First-principles data

Within SevenNet-l3i5 (machine-learned potential), AgCu2PbSe4 (silver copper lead selenide) (space group I-42m) is found to have an atomic volume of 25.3 Å³ per atom.

Li3ClI2 (space group Imm2) was studied in GGA-PBEsol, where its heat of formation equals -1.53 eV/atom.

URh2Si2 (space group P4/nmm) was studied in GGA-PBEsol, where its density of states N(E) averaged over approximately E_F ± 0.2 eV equals 1.702 states/eV per atom, its spin polarization ratio near the Fermi energy equals 67.42 %, its maximum site-projected spin moment equals 1.228 Bohr magnetons, its isotropic shear modulus μ (Hill approximation) equals 61.56 GPa, its modulus of elasticity (Hill average) equals 166.8 GPa and its C11 equals 262.5 GPa. As measured, URh2Si2 (I4/mmm) has an ordered moment of 1.96 μB (powder, for U, 4.2 K, neutron diffraction).

Within DFT-LDA, TlOI (space group Pmmn) is found to have a bulk modulus B_0 of 41 GPa.